Simulation summary

When ordered In0.4Ga0.6P(11-20) (#160) (4.0 Å thick film) is calculated with PBEsol, the surface energy is 0.6 J m-2.
When Co1 Cu1(11-20) (#187) (4.9 Å thick film) is calculated with PBEsol, the net magnetization is 0.9 Bohr magnetons per atom.
When the neutral V_Zn defect (site 1 of 4) in Cd2 Se3 Te3 Zn4 (#156) (36-atom cell, μ_i = μ_i(pure element)) is calculated with SevenNet-l3i5 (machine-learned potential), the E_form is 1.9 eV.
Experiment gives WTe2 (Pmn21) a work function of 4.9 eV ((001) face, laser ARPES). When a sheet of Td-WTe2 (1-layer-thick film) is calculated with r2SCAN+rVV10 (remark: doubtful), the work function φ is 4.5 eV.
When Ga4PbSi (R3m) is calculated with AM05, the electronic DOS in a window of about ±0.4 eV centered on the Fermi energy is 0.414 states/eV per atom.
When the (11-20) surface of ZrC (R3m) (8.2 Å film) is calculated with PBE, the computed E_gap is 0.0 eV.
In the lab, bulk TlI (Cmcm) shows a band gap of 2.8 eV. When NaCl-type TlI(110) (12.6 Å thick film) is calculated with PBE0@PBE, the computed E_g (direct) is 3.499 eV.
We ran PBE on L10 NiFe(110) (#123) (8.9 Å thick film) (remark: doubtful) and found that its spin polarisation of the electronic states near the Fermi level is -70.39 %.